First-principles data

KCl by DFT-LDA => longitudinal sound speed c_l 4.26 km s⁻¹, S-wave velocity V_S 2.31 km s⁻¹, Debye temperature (Θ_D) 240 K; vs experiment: longitudinal speed of sound = 3.946 km/s (rock salt, 298 K, Hill average from single-crystal elastic constants, ultrasonic pulse), transverse speed of sound = 2.183 km/s (rock salt, single crystal, 297 K, Hill average of single-crystal elastic constants, resonance), Debye temperature = 230 K (approximate)
rock-salt VN (Fm-3m) by vdW-DF3-opt2 => longitudinal sound speed c_l 9.37 km s⁻¹, S-wave velocity V_S 5.12 km s⁻¹, Debye temperature (Θ_D) 822 K; vs experiment: Debye temperature = 420 K (calorimetric)
C15 Bi₂Cs by r2SCAN+D4 => longitudinal sound speed c_l 2.41 km s⁻¹, S-wave velocity V_S 1.20 km s⁻¹, Debye temperature (Θ_D) 119 K; vs experiment: Debye temperature = 123 K (single crystal, calorimetric, low-temperature specific heat)
Os (P63/mmc) by BLYP => longitudinal sound speed c_l 5.50 km s⁻¹, S-wave velocity V_S 3.22 km s⁻¹, Debye temperature (Θ_D) 432 K; vs experiment: longitudinal speed of sound = 5750 m/s, or 5.75 km/s (polycrystal, 293 K), transverse speed of sound = 3340 m/s (hcp), Debye temperature = 500 K (compiled low-temperature limit)
GaNdO₃ (Pnma) by PBE+D3 => longitudinal sound speed c_l 6.12 km s⁻¹, S-wave velocity V_S 3.29 km s⁻¹, Debye temperature (Θ_D) 479 K; vs experiment: Debye temperature = 514.2 K (77 K, from elastic constants, ultrasonic elastic constants)
B1 HfN by rVV10 => longitudinal sound speed c_l 5.84 km s⁻¹, S-wave velocity V_S 3.28 km s⁻¹, Debye temperature (Θ_D) 469 K; vs experiment: Debye temperature = 421 K (B1, calorimetric, computed per mole of metal atoms only, low-temperature specific heat)
rock-salt AgBr (Fm-3m) by vdW-DF2 => longitudinal sound speed c_l 2.85 km s⁻¹, S-wave velocity V_S 1.24 km s⁻¹, Debye temperature (Θ_D) 138 K; vs experiment: longitudinal speed of sound = 3.06 km/s (low temperature, LA phonon velocity near zone centre), Debye temperature = 140 K (calorimetric)
trirutile-type Ta₂NiO₆ by rev-vdW-DF2 => longitudinal sound speed c_l 6.08 km s⁻¹, S-wave velocity V_S 3.19 km s⁻¹, Debye temperature (Θ_D) 462 K
Ti₂Na₂As₂O (I4/mmm) by vdW-DF3-opt2 => longitudinal sound speed c_l 5.23 km s⁻¹, S-wave velocity V_S 2.82 km s⁻¹, Debye temperature (Θ_D) 356 K
type-I clathrate K₄Si₂₃ by MS2 => longitudinal sound speed c_l 8.22 km s⁻¹, S-wave velocity V_S 4.97 km s⁻¹, Debye temperature (Θ_D) 603 K; vs experiment: Debye temperature = 577 K (type-I clathrate)
PtTe (R3̄m) by r2SCAN+D3 => longitudinal sound speed c_l 3.04 km s⁻¹, S-wave velocity V_S 1.58 km s⁻¹, Debye temperature (Θ_D) 181 K
CuBiOSe (P4/nmm) by GGA-PBEsol => longitudinal sound speed c_l 3.88 km s⁻¹, S-wave velocity V_S 2.00 km s⁻¹, Debye temperature (Θ_D) 258 K; vs experiment: longitudinal speed of sound = 3290 m/s, transverse speed of sound = 1900 m/s (298 K), Debye temperature = 243 K (polycrystal, from elastic constants, from ultrasonic speeds of sound)
CsCl-type RhHf by r²SCAN => longitudinal sound speed c_l 4.01 km s⁻¹, S-wave velocity V_S 1.21 km s⁻¹, Debye temperature (Θ_D) 138 K; vs experiment: RhHf (phase not stated): Debye temperature = 270 K (calorimetric, annealed 3 h at 1600 °C, low-temperature specific heat)
Ni₂YB₂C (I4/mmm) by GGA-PBEsol => longitudinal sound speed c_l 6.98 km s⁻¹, S-wave velocity V_S 3.56 km s⁻¹, Debye temperature (Θ_D) 536 K; vs experiment: Debye temperature = 525 K (300 K, from elastic constants, RVS)
hexagonal MgB₂ by revPBE => longitudinal sound speed c_l 10.7 km s⁻¹, S-wave velocity V_S 6.66 km s⁻¹, Debye temperature (Θ_D) 994 K; vs experiment: Debye temperature = 750 K (calorimetric, from zero-field background analysis, specific heat)
EuIr2Si2 (I4/mmm) by r²SCAN => longitudinal sound speed c_l 4.98 km s⁻¹, S-wave velocity V_S 3.03 km s⁻¹, Debye temperature (Θ_D) 385 K; vs experiment: Debye temperature = 270 K (single crystal, calorimetric, low-temperature specific heat)